Calculated properties

## Mg2GeSiP4 [I-4], start: r²SCAN
GW (G0W0 from r2SCAN) results
calculated VBM–CBM gap: 2.31 eV

## Rb2MgZn2Si2H12 [R-3m]
a fit to the RPA's screening (on r2SCAN's bands) results
screening wavenumber: 1.12 Å⁻¹

## Li2TlZn4AlS8 [P-42m]
hybrid DFT (HSE06) results
calculated VBM–CBM gap: 2.88 eV

## YNi6Pt24Pb [P4/mmm]
DFT (r2SCAN) results
remark: the magnetic order is undecided
largest atom-resolved magnetic moment: 1.24 μ_B
magnetic polarization J: 0.27 T
abs((N_↑ − N_↓)/(N_↑ + N_↓)) at EF: 4 %

## Li3LuO3 [P21/m]
DFT (r2SCAN) results
density ρ: 5.74 g/cm³
energy above the lowest-energy combination of other phases: 38 meV atom⁻¹
cohesive energy Ec: 5.12 eV/atom

## Bi2Mn(TeO6)(SeO4)2 [P-31c]
r2SCAN+rVV10 results
shear modulus G: 19 GPa
E: 51 GPa

## Ir2Ga2Sn [P63/mmc]
DFT (r2SCAN) results
density ρ: 11.95 g/cm³
cohesive energy Ec: 4.93 eV/atom
total density of states (TDOS) at EF: 0.391 per eV per atom

## BeGa2O4 [R-3]
hybrid DFT (HSE06) results
total magnetic moment per atom: 0.00 μB per atom

## Mg4ZnS5 [P2/m], (203) surface
r2SCAN+rVV10 results
IP: 5.53 eV

## Tl2CaCdF6 [Pmma]
r2SCAN+rVV10 results
atomic volume: 16.6 Å³/atom

## pyrite-type OsTe2
r2SCAN+rVV10 results
atomic volume: 22.0 Å³/atom
measured: volume = 21.81 Å³/atom (diffraction)

## Nb4Rh17Te4 [Amm2]
DFT (r2SCAN) results
shear modulus G: 69 GPa
E: 178 GPa

## Rh4CuIn5 [P4/m], (121) surface
r2SCAN+rVV10 results
surface energy: 1.34 J/m²

## RuIr [P4/nmm]
DFT (r2SCAN) results
total magnetic moment per atom: 0.00 μB per atom

## Ba3NiC6 [P63/m]
r2SCAN+rVV10 results
atomic volume: 22.7 Å³/atom

## RbYHf2O6 [P-31m]
r2SCAN+rVV10 results
atomic volume: 18.9 Å³/atom

## BaPaN2 [Fd-3m]
r2SCAN+rVV10 results
density ρ: 9.31 g/cm³
energy above the lowest-energy combination of other phases: 39 meV atom⁻¹
cohesive energy Ec: 6.14 eV/atom
total density of states (TDOS) at EF: 0.55 per eV per atom

## ordered TaCo2Ga0.75Al0.25 [Pm-3m]
r2SCAN, from the Fermi surface results
average plasma frequency: 3.20 eV

## L10 PtZn [P4/mmm]
DFT (r2SCAN) results
total magnetic moment per atom: 0.00 μB per atom

## Ni2Pd4GaSi5 [Pmn21]
DFT (r2SCAN) results
total magnetic moment per atom: 0.00 μB per atom

## Cd14TiTe16 [P-42m]
hybrid DFT (HSE06) results
calculated VBM–CBM gap: 1.22 eV

## MnFe6Si [Pm-3]
DFT (r2SCAN) results
calculated VBM–CBM gap: 0.00 eV

## ScHfAsP [P63/mmc]
r2SCAN+rVV10 results
density ρ: 7.19 g/cm³
energy above the lowest-energy combination of other phases: 39 meV atom⁻¹
cohesive energy Ec: 5.87 eV/atom
total density of states (TDOS) at EF: 0.45 per eV per atom

## ZnGaSnSb3 [Imm2]
r2SCAN+rVV10 results
total magnetic moment per atom: 0.00 μB per atom

## Na2MoO4 [Fd-3m], (3 1 0)-oriented surface
DFT (r2SCAN) results
surface energy: 0.66 J/m²

## Ta9TlGaTe4 [P4/mmm], (0 0 1)-oriented surface
DFT (r2SCAN) results
remark: on (001), next to Ta and Tl
dissociative adsorption barrier of gas-phase H2 (r2SCAN): 1.21 eV
TS energy for H2 bond scission calculated with the r2SCAN meta-GGA: 1.21 eV
r2SCAN dissociative adsorption energy of H2 (adjacent fragments): 0.62 eV

## ordered Ba0.5Sr4Ca0.5Si2Se4 [R-3m], neutral vacancy on the Se sublattice
DFT (r2SCAN) results
vacancy-induced change in total magnetic moment: 0.00 μ_B

## ScSbO4 [I41md]
r2SCAN+rVV10 results
atomic volume: 11.8 Å³/atom

## Li2PbW2TeO12 [P2/c]
r2SCAN+U results
E_form: -1.83 eV/atom

## CuNi(CN)4 [Cmcm], (0 0 1)-oriented surface
RPBE results
RPBE-calculated hydrogen adsorption energy ΔE_H*: -0.25 eV

## RbSbS3 [Pca21]
r2SCAN+rVV10 results
density ρ: 3.44 g/cm³
energy above the lowest-energy combination of other phases: 41 meV atom⁻¹
cohesive energy Ec: 3.23 eV/atom

## CdBeS2 [I-42d]
DFT (r2SCAN) results
atomic volume: 19.0 Å³/atom